Computed values

crystal & symmetry & case & theory & volume [Å³/atom] & lab value \\
\hline
LaAu2Cd & Fm-3m & - & PET-OMat-S (machine-learned potential) & 23.6 & - \\
cubic rhenium(VI) oxide & - & P = 3 GPa & r2SCAN meta-GGA & 13.0 & ReO3 (Pm-3m) at ambient pressure: volume 13.02 Å³/atom (diffraction) \\